{"formula": "(213) Rh2TiAl surface", "sg": "I4/mmm, no. 139", "xc": "DFT-r2SCAN", "surface energy [J/m²]": 2.20}
{"formula": "Sr5Pt2CuAgSb4Cl2", "sg": "R3m, no. 160", "xc": "r²SCAN+rVV10", "computed electronic band gap [eV]": 0.00}
{"formula": "(110) YZrNi2 surface", "sg": "Amm2, no. 38", "case": "non-spin-polarized", "xc": "DFT-PBEsol", "workfunction [eV]": 3.08}
{"formula": "NaGdCoWO6", "sg": "P21", "xc": "DFT-HSE06", "computed electronic band gap [eV]": 3.76}
{"formula": "SrC2-II", "xc": "a search for surface states (r²SCAN)", "remark": "may differ on a face or cut of like energy", "computed in-gap extent of unoccupied surface states below the bulk CBM [eV]": 0.00, "computed extent of occupied surface states into the band gap [eV]": 0.27, "computed total extent of surface states into the band gap [eV]": 0.27}
{"formula": "CsSc9Te12", "sg": "Cm", "xc": "r²SCAN+rVV10", "remark": "the magnetic order is undecided", "largest local moment [μB]": 0.17, "saturation magnetic polarisation J_s [T]": 0.02, "modulus of the electron spin polarization P(E_F) [%]": 5}
{"formula": "Ba2Cu2Ga", "sg": "Immm", "case": "(100) surface", "xc": "DFT-PBEsol", "workfunction [eV]": 1.96}
{"formula": "AlF3", "sg": "Fd-3m", "case": "(210) surface", "xc": "DFT-r2SCAN", "surface energy [J/m²]": 0.92}
{"formula": "Ce3Ni3Sb4", "sg": "I-43d", "xc": "DFT-r2SCAN", "modulus of elasticity in shear [GPa]": 58, "modulus of elasticity in tension [GPa]": 144}
{"formula": "Li7Pt2Ag9Sn6", "sg": "P3m1", "xc": "DFT-r2SCAN", "bulk modulus [GPa]": 77}
{"formula": "(11-22) Ti2Fe3Zn surface", "sg": "P-3m1, no. 164", "xc": "DFT-r2SCAN", "surface energy [J/m²]": 2.09}
{"formula": "InSbSe3", "sg": "Pnma, no. 62", "xc": "HSE06+D3", "total magnetic moment per atom [μB per atom]": 0.00}
{"formula": "W35C37", "sg": "P-6m2", "xc": "DFT-r2SCAN", "modulus of elasticity in shear [GPa]": 282, "modulus of elasticity in tension [GPa]": 686}
{"formula": "MgGeN2", "sg": "I-42d", "xc": "DFT-r2SCAN", "computed electronic band gap [eV]": 3.19, "expt.": "MgGeN2 (Pna21): band gap 4.28 eV (film, optical transmittance)"}
{"formula": "(101) chalcopyrite ZnSiN2 surface", "xc": "DFT-r2SCAN", "remark": "may be polar", "surface energy [J/m²]": 2.87}
{"formula": "NpZrC2", "sg": "R-3m", "case": "neutral C vacancy, C-rich", "xc": "DFT-r2SCAN", "energy of formation [eV]": 1.16}
{"formula": "BaTa2O6", "sg": "Pmma, no. 51", "xc": "DFT-r2SCAN", "r2SCAN high-frequency relative permittivity": 4.63}
{"formula": "(010) Hg30Be8SnTcSe40 surface", "sg": "P1, no. 1", "xc": "r²SCAN+rVV10", "surface energy [J/m²]": 0.45}
{"formula": "NaAgSc2O4", "sg": "P-3m1", "xc": "DFT-HSE06", "computed electronic band gap [eV]": 4.21}
{"formula": "BaAl2O(BO3)2", "sg": "R32, no. 155", "xc": "DFT-r2SCAN", "average volume per atom [Å3/atom]": 14.9}
{"formula": "Ga4BN5", "sg": "P-4m2", "xc": "DFT-r2SCAN", "average volume per atom [Å3/atom]": 11.7}
{"formula": "(21-30) wurtzite BeSe surface", "xc": "DFT-r2SCAN", "surface energy [J/m²]": 0.51}
{"formula": "(10-10) wurtzite MgTe surface", "case": "against: CdTe", "xc": "band alignment (HSE06, as a correction to r²SCAN+rVV10)", "ΔE_c relative to CdTe (HSE06, most stable surface) [eV]": 1.09, "HSE06 valence band offset (hole barrier) from CdTe at the most stable surface [eV]": 0.69, "lowest carrier injection barrier from CdTe calculated with the HSE06 hybrid functional [eV]": 0.69}
{"formula": "α-GaO(OH)", "sg": "Pnma, no. 62", "xc": "DFT-r2SCAN", "computed direct gap E_g^dir [eV]": 4.38, "expt.": "GaO(OH) (α, Pnma): optical gap 5.27 eV (direct allowed transition, sol-gel dip-coated film on quartz, UV-VIS absorption)"}